First-principles data

At the PBEsol level, Ta3Mo2CrN6 (P3m1) (+1% biaxial strain in the (0001) plane) shows a cell length a of 2.878 angstrom, a c of 16.81 angstrom, a density of 11.99 g/cm3, an average nearest-neighbor distance of 2.158 angstrom, a distance from tantalum to the closest atom in its first coordination shell of 2.189 angstrom and a distance from tantalum to the furthest atom in its first coordination sphere of 2.220 angstrom. At the PBEsol level, zinc blende MnN shows a cell length a of 4.204 angstrom, a density of 6.164 g/cm3, an average nearest-neighbor distance of 1.820 angstrom and a closest interatomic contact involving manganese of 1.820 angstrom. At the PBE level, BaCaF2Cl2 (R-3m, no. 166) (at 1 GPa) shows a cell length a of 4.166 angstrom, a c of 28.65 angstrom, a density of 3.311 g/cm3, an average nearest-neighbor distance of 2.739 angstrom, a distance from calcium to the closest atom in its first coordination shell of 2.508 angstrom and a distance from calcium to the furthest atom in its first coordination sphere of 2.508 angstrom. According to PBE+U, V3SbF12 (Im-3m, no. 229) has a cell length a of 8.132 angstrom. According to PBEsol, BaSeO4 (F-43m) (at 7.5 GPa) has a cell length a of 7.287 angstrom, a density of 4.812 g/cm3, an average nearest-neighbor distance of 1.873 angstrom, a distance from barium to the closest atom in its first coordination shell of 3.010 angstrom, a distance from barium to the furthest atom in its first coordination sphere of 3.010 angstrom and a ΔV/V of -11.21 %. According to PBE+D3(BJ), NiBrI (R3m, no. 160) has a cell length a of 3.783 angstrom, a c of 18.28 angstrom, a density of 5.839 g/cm3, an average nearest-neighbor distance of 2.610 angstrom, a distance from iodine to the closest atom in its first coordination shell of 2.666 angstrom and a distance from iodine to the furthest atom in its first coordination sphere of 2.666 angstrom. At the PBE level, beta-Sn (I41/amd) (+2% biaxial strain in the (001) plane) shows a cell length a of 6.050 angstrom, a c of 3.184 angstrom, a density of 6.765 g/cm3, an average nearest-neighbor distance of 3.128 angstrom, a distance from tin to the closest atom in its first coordination shell of 3.128 angstrom and a distance from tin to the furthest atom in its first coordination sphere of 3.184 angstrom. Measurements on unstrained Sn (white tin, I41/amd) find a = 5.82, c = 3.17 Å (298 K). Measurements on unstrained Sn (β (white), I41/amd) find a density of 7.31 g/cm³ (293 K). At the PBEsol level, monoclinic ZrO2 (P2_1/c, no. 14) shows a cell length a of 5.131 angstrom, a unit cell dimension b of 5.215 angstrom, a c of 5.297 angstrom, a density of 5.856 g/cm3, an average nearest-neighbor distance of 2.084 angstrom and a ∠(a, c) of the conventional cell of 99.58 degrees. Measurements on it find a = 5.148, b = 5.203, c = 5.316 Å (on the paper's own axes) and a density of 5.7 g/cm³ (monoclinic, given as specific gravity).